Computed values

Q: What does HSE give for intermetallic ZrAuCu4 [F-43m, no. 216] (biaxially strained by -1.6% in the (111) plane)?
A: The calculated band gap is 0.00 eV.

Q: What does HSE give for the calcium gallium oxide Ca2Ga2O5 [Fmmm, no. 69]?
A: The calculated band gap is 4.14 eV.

Q: What does AM05 give for intermetallic TiTa4Mo [C2/m, no. 12] (+1.5% strain along the [100] axis, no transverse cell relaxation)?
A: The calculated band gap is 0.00 eV.

Q: What does r²SCAN give for the lithium strontium iodide Li2SrI4 [C2/m, no. 12] (using the Li2CaI4 cell parameters)?
A: The calculated band gap is 4.39 eV.

Q: What does DD-PBE0 give for rhombohedral FeBiO3 [R3c, no. 161] (-1.5% axial strain in the [0001] direction)?
A: The calculated band gap is 1.99 eV.

Q: What does HSE give for intermetallic TaNbW3 [I4mm, no. 107]?
A: The calculated band gap is 0.00 eV.

Task: estimate the M06-2X result for the cadmium zinc sulfide CdZn2S3 [Imm2, no. 44].
Answer: calculated band gap 5.42 eV

Task: estimate the vdW-DF-cx result for intermetallic Sr2Ir3Au [R-3m, no. 166].
Answer: calculated band gap 0.00 eV

Q: What does r²SCAN give for Tl3GaP4 [Pm]?
A: The calculated band gap is 0.00 eV.

Task: estimate the HSE result for Be3CdSe2Te2 [C2].
Answer: calculated band gap 2.96 eV

Task: estimate the HSE result for the beryllium zinc sulfide BeZnS2 [R3m, no. 160] (biaxially strained by -1.6% in the (0001) plane).
Answer: calculated band gap 3.71 eV

Task: estimate the MGGAC result for GaBr2I [C2/m, no. 12].
Answer: calculated band gap 3.96 eV

Task: estimate the rMS-RPBEl result for the strontium silver zinc phosphide Sr3Ag2Zn2P4 [P-3m1, no. 164].
Answer: calculated band gap 0.00 eV

Q: What does GGA-PBEsol give for the rubidium vanadium iodide RbVI3 [P63/mmc, no. 194] (remark: not the ground state)?
A: The calculated band gap is 0.30 eV.

Experiment gives GeSe (Pnma) a band gap of 1.0 eV (single crystal, optical absorption).
Task: estimate the rVV10 result for GeSe [P-1].
Answer: calculated band gap 0.00 eV

Task: estimate the r2SCANh result for AgRhS2 [P-3m1] (on the lattice of NaRhS2).
Answer: calculated band gap 0.97 eV

Task: estimate the PBEsol+DMFT result for W2Ti3Si2C7 [R3m, no. 160].
Answer: calculated band gap 0.00 eV

Task: estimate the DFT-LDA result for the scandium zirconium aluminum carbide Sc2ZrAlC [P4/mmm, no. 123].
Answer: calculated band gap 0.00 eV

Experimentally, unstrained Ag2CO3 (monoclinic, P21/m) has a band gap of 2.5 eV.
Task: estimate the mBJ result for monoclinic Ag2CO3 (biaxially strained by -1.5% in the (010) plane).
Answer: calculated band gap 1.75 eV

Q: What does WC give for the ruthenium germanide RuGe2 [C2/m, no. 12] (under 10 GPa)?
A: The calculated band gap is 0.00 eV.

Experimentally, unstrained InGaP2 (CuPt-ordered, R3m) has a band gap of 1.8 eV (298 K, spontaneously ordered sample, approximate value).
Q: What does PBEsol+D3(BJ) give for CuPt-ordered InGaP2 [R3m] (+1% biaxial strain in the (10-10) plane)?
A: The calculated band gap is 0.55 eV.

Task: estimate the HSE result for the scandium bismuth sulfide ScBiS3 [R3c, no. 161] (+0.8% axial strain in the [1-100] direction).
Answer: calculated band gap 2.46 eV

Task: estimate the HSE result for intermetallic LaV2CoIr [Cmcm, no. 63].
Answer: calculated band gap 0.00 eV

Q: What does HSE12 give for Cs3CuF6 [P-1] (at 4 GPa)?
A: The calculated band gap is 4.81 eV.

Task: estimate the HSE result for the strontium palladium copper nitride Sr2PdCuN [P4/mmm, no. 123] (remark: doubtful).
Answer: calculated band gap 0.42 eV

Task: estimate the HSEsol+SOC result for W2TiC2Si [Amm2].
Answer: calculated band gap 0.00 eV

Q: What does GGA-PBEsol give for MgAgCl3 [R-3]?
A: The calculated band gap is 2.90 eV.

Task: estimate the MS0 result for intermetallic AgCu2AuSn2 [I4mm, no. 107] (+1.8% shear, axes [110] and [001]).
Answer: calculated band gap 0.00 eV

Q: What does DFT-LDA give for Hg2Mn2STe3 [R3m, no. 160]?
A: The calculated band gap is 0.00 eV.

Task: estimate the HSE result for the sodium cadmium aluminum sulfide NaCd2AlS4 [I-42m, no. 121] (using the AgCd2AlS4 cell parameters).
Answer: calculated band gap 3.35 eV

Q: What does GW (G0W0 from PBE) give for In2Al3P4Sb [P1, no. 1]?
A: The calculated band gap is 2.02 eV.

Task: estimate the HSE result for intermetallic SrIn4Bi2 [C2/m, no. 12] (using the BaIn4Bi2 cell parameters).
Answer: calculated band gap 0.00 eV